Simulation summary

PBEsol predicts that Mn1 O2 P1 S2 [Pm, #6] (at 8 gigapascals) has a calculated E_g of 0.00 eV.
In experiments on unstrained ZrSe2 (P-3m1), the band gap is 1.12 eV (single crystal, optical absorption). r²SCAN+rVV10 gives 1T-ZrSe2 (constrained to the SnSe2 lattice) a calculated E_g of 0.69 eV.
PBE0@PBE gives zirconium platinum sulfide (ZrPtS4) [P2/m, #10] ((100)-plane biaxial strain: -4.5%, cell clamped out of plane) a calculated E_g of 1.32 eV.
r²SCAN gives rubidium iron telluride (RbFeTe2) [C2/c, #15] a calculated E_g of 0.75 eV.
MS2 gives AgCuAl intermetallic [P3m1, #156] (at 3 gigapascals) a calculated E_g of 0.00 eV.
HSE06@PBE gives RbInS2 [I4/mcm] a calculated E_g of 3.16 eV.
HSE06@PBE predicts that a sheet of SnCdSe2 (+3% uniaxial strain along a shortest lattice vector, other dimensions held) has a calculated E_g of 1.80 eV.
HSE06@PBE predicts that indium gallium phosphide (InGa2P3) [I-4m2, #119] has a calculated E_g of 2.06 eV.
Experimentally, Si (Fd-3m) has a band gap of 1.1 eV (bulk). GW (G0W0 from PBE) gives c-Si a calculated E_g of 1.15 eV.
PBEsol0 predicts that B4 C4 Cu1 Li3 [P2/m, #10] (remark: doubtful: the step to a band edge, which was taken from another method's bands, may not hold here) has a calculated E_g of 1.30 eV.
Experiment gives BN (P63/mmc) a band gap of 6.4 eV (hexagonal, approximate). LDA gives h-BN [P63/mmc] a calculated E_g of 3.36 eV.
HSE06@PBE gives a two-dimensional (2D) nanosheet of gallium selenide (GaSe) (-0.8% in-plane biaxial strain) a calculated E_g of 3.17 eV.